Simulation summary

Formula  Space group  System  Functional  Remark  Average volume per atom [A^3/atom]  experiment
La2HfRh4Sn3  P-4m2, #115  -  r2SCAN  -  21.8  -
SrPt2SnGe  P4/nmm, #129  -  PET-OMAD-S (machine-learned potential)  -  20.8  -
Sc3Au2In  P4/mmm  -  r2SCAN  -  20.5  -
Ti3GaC  Pm-3m, #221  -1.5% (001) biaxial strain  r²SCAN+SOC  -  13.9  -
HfAgCuAl  F-43m  -  LDA  -  15.5  -
Cd6S2Se3Te  Cm, #8  -0.8% (001) biaxial strain  MACE-MPA-0 (machine-learned potential)  -  29.7  -
TiCr2S6  C2/m  -1.5% uniaxial strain along [010]  r²SCAN+rVV10  -  17.7  -
V2Mn3CoGa2  R3m, #160  -  r2SCAN  doubtful  13.4  -
FeRhAu  P4/nmm, #129  -  PBEsol  -  14.1  -
V7Co  Im-3m, #229  -  HISS  -  12.3  -
CoAl7  Fm-3m, #225  -  SevenNet-0 (machine-learned potential)  -  14.9  -
CsRb2ReO4  I-4, #82  -  LDA  -  20.1  -
wolframite-type MgWO4  P2/c  -  PET-OMAD-S+D3(BJ) (machine-learned potential)  -  10.8  volume = 11.00 Å³/atom (diffraction)
SrPdP6  C2/m  -  AM05  -  21.0  -
Fr2HfF6  P-3m1  -  SG4  -  20.8  -
ramsdellite titanium dioxide  Pnma, #62  ε_[010] = -1.5%, uniaxial  PET-OMAD-S (machine-learned potential)  -  11.2  unstrained TiO2 (Pnma): volume = 11.43 Å³/atom (diffraction)